DFT results

Compound & Symmetry & System & Theory & Remark & Result & expt. \\
\hline
alpha-Sr$_{2}$VO$_{4}$ & I4/mmm, #139 & (001) surface plane, film 12.8 angstroms in thickness & DFT-PBE & - & magnetization M 0.11 μ_B/atom & - \\
AlBN$_{2}$ & Cm, #8 & V$_{N}^{0}$ (site 3 of 4), biaxially strained by -0.5% in the (001) plane (ordered-cell indices), supercell of 32 atoms, chemical potentials of the pure elements & DFT-PBE & - & formation enthalpy 5.10 eV & - \\
PdCs$_2$I$_6$ & I4/mmm & - & DFT-r2SCAN & - & a-axis length 9.123 Å; lattice constant c 9.217 Å; D$_{calc}$ 4.907 g/cm^3; average nearest-neighbour interatomic distance 2.999 Å; smallest interatomic separation 2.651 Å & a = 8.987, c = 9.24 Å (single crystal, single-crystal X-ray diffraction) \\
AlInGaSb$_{3}$ & P1, #1 & - & mBJ & - & calculated band gap 0.98 eV & - \\
Ti$_{2}$CO$_{2}$ & I-4m2, #119 & (100) surface plane, film 9.8 angstroms in thickness & DFT-HSE06 & - & ionization potential (IP) 4.68 eV & - \\
3R-gallium monoselenide & - & nanosheet, 2L & PBE+D3(BJ) & - & ionization potential (IP) 5.48 eV & GaSe (phase not stated): ionisation energy 5.4 eV \\
WMo$_{3}$C$_{4}$ & P6$_{3}$/mmc, #194 & O$_{C}$ (next to 6 Mo), substitution level 1/16 & DFT-r2SCAN & - & a-axis length 5.826 Å; lattice constant c 5.711 Å; average bond length at the dopant site (6 nearest neighbors) 2.263 Å; change in average atomic volume -0.108 % & - \\
SnGeHf2O6 & - & sheet & optB88-vdW & doubtful & E$_{vac}$ − E$_{CBM}$ 2.42 eV & - \\
HfZrPtS$_{6}$ & - & S$_{Pt}^{0}$ in a sheet, supercell size: 36 atoms & HSE06@PBE & doubtful & ionization potential (IP) 6.92 eV & - \\
ZrTi4N5 & Immm & (001) surface, 22.7 Å film & MACE-MPA-0 (machine-learned potential) & - & surface energy σ 2.40 J m-2 & - \\
MgZnO$_{2}$ & R3m, #160 & (11-20) surface plane, film 6.5 angstroms in thickness & DFT-PBE & - & ionization potential (IP) 5.60 eV & - \\
Ge$_{2}$SbBiS$_{5}$ & P3m1, #156 & nanosheet, thickness 1 layer & rev-vdW-DF2 & doubtful & E$_{vac}$ − E$_{CBM}$ 5.24 eV & - \\
NbOI2 & P1 & neutral O vacancy, 32-atom cell & PBE+D3(BJ) & doubtful & net spin magnetization integrated over the cell 0.310 μB; largest atomic spin magnetic moment 0.040 μB & - \\
SnZnSe$_{2}$ & R3m, #160 & - & PBE+D3(BJ) & without LO-TO splitting & highest-frequency Γ mode without LO–TO splitting 241 cm-1 & - \\
TiMoSi$_{2}$ & Pmn2$_{1}$, #31 & (100) surface plane, film 7.9 angstroms in thickness & DFT-PBE & - & near-Fermi-level density of states (DOS, window half-width ≈ 0.2 eV) 0.716 states/eV per atom & - \\
yttrium orthotantalate & P2$_{1}$, #4 & (100) surface plane, film 10.3 angstroms in thickness & DFT-PBE & - & ionization potential (IP) 6.75 eV & - \\